When Ga6Se7 (space group P21/m) is calculated with DFT (PBE), the m<sub>e</sub>* is 0.40 m_0. When ZrTa2N3 (space group P-3m1) is calculated with PET-OMat-S (machine-learned potential), the formation energy per atom is -1.22 eV per atom. When PdAuSn8 (space group C222) is calculated with PET-OMat-S (machine-learned potential), the atomic volume is 25.7 Å³ per atom. We ran GW (G0W0@PBE) on MoSeTe (space group P-6m2) (-3% biaxial strain in the (0001) plane) and found that its computed smallest direct gap is 1.120 eV. When Li<sub>4</sub>Mg intermetallic (space group C2/m, monoclinic) ((001) biaxial strain, ε = -1.5%) is calculated with LDA (VWN), the density of states N(E) averaged over approximately E<sub>F</sub> ± 0.2 eV is 0.503 states/eV per atom. We ran r2SCAN meta-GGA on Sr<sub>2</sub>HfGeO<sub>6</sub> (space group Fm-3m, cubic) (in the unit cell of Sr<sub>2</sub>HfSnO<sub>6</sub>) (remark: doubtful) and found that its hole effective mass (harmonic mean over directions) is 1.245 m_0. When the hafnium zirconium molybdenum carbide Hf<sub>2</sub>ZrMoC<sub>4</sub> (space group C2/m, monoclinic) (+3% [100]/[010] shear strain) is calculated with DFT (PBE), the average nearest-neighbour interatomic distance is 2.244 Å, the shortest center-to-vertex distance in the Hf coordination polyhedron is 2.273 Å and the longest Hf bond length in the first coordination shell is 2.344 Å. We ran PET-OMat-S (machine-learned potential) on the potassium copper chromium sulfide K<sub>4</sub>CuCrS<sub>4</sub> (space group I222, orthorhombic) (remark: without LO-TO splitting) and found that its highest optical phonon frequency at Γ is 325 cm⁻¹. When NaH<sub>2</sub>OCl (space group Cmcm, orthorhombic) (1.5 GPa) is calculated with HSE06@PBE, the computed electronic band gap is 6.82 eV. When the indium aluminum nitride InAlN<sub>2</sub> (space group Pmn2<sub>1</sub>, orthorhombic) ((001) biaxial strain, ε = -1.5%) is calculated with PBE+D3(BJ), the hole effective mass (harmonic mean over directions) is 0.428 m_0. We ran LDA (VWN) on chromium diselenide (space group Pa-3, cubic) and found that its density of states N(E) averaged over approximately E<sub>F</sub> ± 0.4 eV is 0.418 states/eV per atom, its spin polarization near the Fermi level is -30.54 % and its largest local spin magnetic moment μ<sub>spin</sub> is 2.281 μ_B. We ran PBE+U on LiMnIrO4 (space group Imma) and found that its net magnetic moment μ is 0.44 μB/atom. We ran DFT (PBE) on Y<sub>5</sub>Si<sub>3</sub>B (space group P6<sub>3</sub>/mcm, hexagonal) and found that its formation energy per atom is -0.57 eV per atom. When lead chloride (space group Fm-3m, cubic) (under uniaxial strain of -3% in the [110] direction) is calculated with GW (G0W0@PBEsol), the computed smallest direct gap is 5.024 eV. Experimentally, PbCl2 (Pnma) has a band gap of 4.86 eV (probably a direct gap, at an unstated temperature, from optical spectra, on microcrystals embedded in NaCl). When a two-dimensional (2D) nanosheet of tin dioxide is calculated with optB88-vdW, the electron affinity (EA) is 6.52 eV. We ran PET-OMat-S+D3(BJ) (machine-learned potential) on Cd<sub>2</sub>SeTe (space group R3m, rhombohedral) ((0001) biaxial strain, ε = +1.2%) (remark: without LO-TO splitting) and found that its highest optical phonon frequency at Γ is 172 cm⁻¹. We ran DFT (PBEsol) on the zirconium titanium nitride Zr<sub>2</sub>TiN<sub>3</sub> (space group P2/m, monoclinic) and found that its density of states N(E) averaged over approximately E<sub>F</sub> ± 0.4 eV is 0.378 states/eV per atom. When LaMg2Ge2 (space group P-3m1) is calculated with DFT (PBEsol), the c-axis resistivity–mean free path product is 15.87 10⁻¹⁶ Ω m². We ran DFT-LDA on MoReP<sub>2</sub>Cl<sub>2</sub> (space group P-6m2, hexagonal) (4 GPa) and found that its density of states N(E) averaged over approximately E<sub>F</sub> ± 0.2 eV is 0.781 states/eV per atom. We ran PBEsol+D3(BJ) on In<sub>4</sub>Se<sub>3</sub>S (space group P3m1, trigonal) (remark: doubtful: it includes the strain energy of another functional's geometry) and found that its formation energy per atom is -0.46 eV per atom. We ran PET-OMat-S (machine-learned potential) on TaNBr (space group Cmmm, orthorhombic) and found that its formation energy per atom is -0.63 eV per atom. We ran HSE06@PBE on CsAs4F13 (space group I-4) and found that its computed electronic band gap is 6.89 eV. When monoclinic Cr<sub>3</sub>Te<sub>4</sub> (opposite spins on successive (010) layers) is calculated with optB88-vdW, the density of states N(E) averaged over approximately E<sub>F</sub> ± 0.4 eV is 0.530 states/eV per atom and the largest local spin magnetic moment μ<sub>spin</sub> is 3.010 μ_B. In the lab, Cr3Te4 (monoclinic, C2/m) shows an ordered moment of 2.68 μB (single crystal, for Cr, 3 K, field-dependent magnetization M(H)). We ran PET-OMat-S+D3(BJ) (machine-learned potential) on InGaSSe (space group P-6m2, hexagonal) and found that its atomic volume is 25.3 Å³ per atom. We ran DFT-LDA on In<sub>3</sub>Ga<sub>2</sub>Sb<sub>3</sub>As<sub>2</sub> (space group Imm2, orthorhombic) and found that its atomic volume is 28.8 Å³ per atom. We ran DFT (PBE) on Bi1 O6 Sc2 Ti1 (space group R32) and found that its atomic volume is 12.8 Å³ per atom. We ran r2SCAN meta-GGA on WMo<sub>3</sub>S<sub>3</sub>Se<sub>5</sub> (space group P3m1, trigonal) (+1.5% [0001]/[1-100] shear strain) and found that its computed electronic band gap is 0.34 eV. We ran DFT (PBE) on ErAuAl intermetallic (space group F-43m, cubic) and found that its theoretical density is 8.953 g/cm³, its average nearest-neighbour interatomic distance is 2.867 Å, its unit cell dimension a is 6.621 Å and its mean distance between the erbium site and the 4 closest atoms is 2.867 Å. We ran GFN1-xTB (tight binding) on Ga<sub>2</sub>AlInAs<sub>3</sub>Sb (space group Pmm2, orthorhombic) ((010) biaxial strain, ε = -4.5%) and found that its strain energy is 31.95 meV/atom and its mean in-plane stress σ<sub>∥</sub> (positive = tensile) is -3.869 GPa. We ran PET-MAD-S 1.6 (machine-learned potential) on In<sub>2</sub>B<sub>5</sub>AlN<sub>8</sub> (space group P3m1, trigonal) and found that its elastic stiffness constant C<sub>44</sub> is 79.95 GPa. We ran DFT (PBEsol) on the ytterbium titanium tungsten oxide YbTiWO<sub>6</sub> (space group P4mm, tetragonal) and found that its density of states N(E) averaged over approximately E<sub>F</sub> ± 0.2 eV is 0.776 states/eV per atom. We ran CHGNet 0.3.0 (machine-learned potential) on YFeCu intermetallic (space group Imma, orthorhombic) ((001) biaxial strain, ε = +1%) and found that its strain energy is 1.021 meV/atom and its mean in-plane stress σ<sub>∥</sub> (positive = tensile) is 1.044 GPa.